DFT results

Calculations on the (11-20) surface of AgAl6 (R-3m) (4.3 Å film) with HSE06 yield a workfunction of 4.22 eV. Calculations on a vanadium-for-Ti substitution in cubic Ti3Zn3N (Fd-3m) (1/12 substitution) with r2SCAN+SOC yield an energy of substitution of 0.66 eV. With r2SCAN+SOC, we obtain for A15 V3Ir an average DOS within approximately ±0.4 eV of the Fermi level of 0.726 states/eV per atom. With HSEsol, we obtain for the (110) surface of monoclinic WPt2Ni2 (C2/m) (9.5 Å thin film) (remark: doubtful: it includes the strain energy of another functional's geometry) a surface energy per unit area of 2.96 J/m^2. With HSE06, we obtain for MnCo5 (P4/mmm) (remark: doubtful) a net magnetization of 2.14 Bohr magnetons per atom. Calculations on rhombohedral Ta3W3Mo (R3m) with PBEsol yield an elastic constant C33 of 365.9 GPa, an elastic constant C44 of 103.6 GPa, a Hill-averaged Poisson ratio of 0.341, a polycrystalline P-wave velocity of 4.762 km/s, a transverse wave speed cT in a polycrystalline solid of 2.340 km/s and a Debye temperature (elastic) of 308.4 K. Calculations on tetragonal YNbSi (P4/nmm) with OFR2 yield an average DOS within approximately ±0.2 eV of the Fermi level of 1.038 states/eV per atom. Calculations on La2S3 (Fddd) with PET-OMat-S+D3(BJ) (machine-learned potential) yield a V/N of 30.7 A^3/atom. Experimentally, La2S3 (Pnma) has a volume of 25.78 Å³/atom (diffraction). With vdW-DF3-opt1, we obtain for the (100) surface of tetragonal MgHfBi (P4/nmm) (4.3 Å thin film) a calculated Eg of 0.00 eV. Calculations on a neutral O interstitial (O_i) in rhombohedral Pt2AgSn4 (R-3m) (supercell of 28 atoms) with PBEsol yield an average DOS within approximately ±0.4 eV of the Fermi level of 0.325 states/eV per atom. With r2SCAN, we obtain for the (11-20) surface of CaZnGe (P63/mmc) (4.2 Å film) an average nearest-neighbour interatomic distance of 2.597 Å, a film thickness measured between the outermost atomic centers of 2.060 Å and a shortest interatomic distance of 2.403 Å. Calculations on a neutral Hf antisite on the Al site (Hf_Al) (12-fold site) in tetragonal HfCoAl5 (P4/mmm) (supercell of 28 atoms) with r2SCAN yield an average DOS within approximately ±0.4 eV of the Fermi level of 0.378 states/eV per atom.